The point defect V_P^{×} in RaCd2P2 (I4/mmm) (calculated in a cell of 25 atoms) was studied in mBJ, where its net magnetic moment of the simulation cell (spin only) equals 1 Bohr magnetons and its maximum atom-resolved spin moment equals 0.039 Bohr magnetons.

Within EV93, the (100) surface of Sr2Sb (I4/mmm) (7.4 Å film) is found to have a WF of 2.39 eV.

Within PET-OMAD-S (machine-learned potential), Ge substituting for Ga (next to 1 As and 3 Sb) in In5Ga2As3Sb4 (Cm) (1 in 6) is found to have a ΔE_sub of 0.68 eV.

InAlSe2 (P-1) was studied in DFT (LDA) (remark: doubtful: it includes the strain energy of another functional's geometry), where its formation energy per atom equals -0.62 eV per atom.

Ni10SnSiSe4 (Cmmm) was studied in r²SCAN-L, where its electronic DOS in a window of about ±0.4 eV centered on the Fermi energy equals 0.605 states/eV per atom.

Zr6Ti12O (R-3m) was studied in DFT-r2SCAN, where its formation energy per atom equals -0.27 eV per atom.

Rb2CaAgF6 (P4/mmm) was studied in N12, where its electronic DOS in a window of about ±0.4 eV centered on the Fermi energy equals 0.229 states/eV per atom.

Within SCAN+rVV10, the point defect Ge_Mg in anti-bixbyite Mg3N2 (1 of 24 replaced) is found to have a calculated largest energy gap near the Fermi level of 0.956 eV and a calculated ε(lowest unoccupied) − ε(highest occupied) of 0.662 eV. In the lab, undoped Mg3N2 (Ia-3) shows a band gap of 2.8 eV.

Within DFT-PBEsol, the point defect V_Fe^{×} in Fe2Al3 (I4/mmm) (25-atom cell, Fe-rich growth conditions) is found to have an E_f of 1.23 eV.

Within DFT-HSE06, the (110) face of Fe3Ge (Fm-3m) (4.0 Å slab) (remark: doubtful: it includes the strain energy of another functional's geometry) is found to have a surface energy γ of 1.29 J m⁻².

The (11-20) face of Sc2ZrN2 (R-3m) (6.4 Å slab) was studied in HSEsol (remark: doubtful: it includes the strain energy of another functional's geometry), where its surface energy γ equals 2.28 J m⁻².

Within DFT-PBEsol, MnAlGe (I4mm) is found to have an elastic modulus C44 of 158.1 GPa, a Poisson's ratio (Hill) of 0.202, a longitudinal acoustic velocity (polycrystalline average) of 6.988 km s⁻¹, a S-wave velocity of the polycrystalline material of 4.269 km s⁻¹ and a θD^el of 600.9 K.